{"formula": "WN", "sg": "No. 186", "experiment": "WN (P-6m2): volume = 10.23 Å³/atom (diffraction)", "xc": "PET-OMAD-S (machine-learned potential)", "volume [Å³ per atom]": 11.5}
{"formula": "ZnCdGeO3", "sg": "No. 99", "xc": "r2SCAN+rVV10", "average DOS within approximately ±0.4 eV of the Fermi level [states/eV per atom]": 0.118}
{"formula": "Zr2GeSiO8", "sg": "No. 82", "case": "uniaxial strain ∥ [110]: -2.4%", "xc": "PBE", "volume [Å³ per atom]": 10.3}
{"formula": "ordered Rb0.5K0.5Au", "sg": "No. 225", "case": "under an applied pressure of 4 GPa", "xc": "PBEsol", "minimum optical phonon frequency ω_min at the Γ point (imaginary modes negative) [1/cm]": 46.89}
{"formula": "PdPtGeSi", "sg": "No. 6", "xc": "LDA", "calculated E_g [eV]": 0.00}
{"formula": "Pb2NbRuO6", "sg": "No. 123", "xc": "PBE", "unit-cell edge length a [Å]": 4.053, "cell parameter along the c axis [Å]": 8.020, "crystal density [g cm⁻³]": 8.879, "mean NN distance [Å]": 2.146, "distance from ruthenium to the closest atom in its first coordination shell [Å]": 2.026, "longest Ru–neighbour distance in the first coordination sphere [Å]": 2.038}
{"formula": "CsCl-type SiCo", "xc": "revPBE", "average DOS within approximately ±0.2 eV of the Fermi level [states/eV per atom]": 0.803, "avg. Fermi velocity v_F [10⁵ m/s]": 2.547, "near-E_F spin polarization [%]": -58.27, "maximum local spin moment [μB]": 0.648}
{"formula": "TaPtS4", "sg": "P2/m", "case": "on the lattice of TaPtSe4", "xc": "rev-vdW-DF2", "average DOS within approximately ±0.2 eV of the Fermi level [states/eV per atom]": 0.540}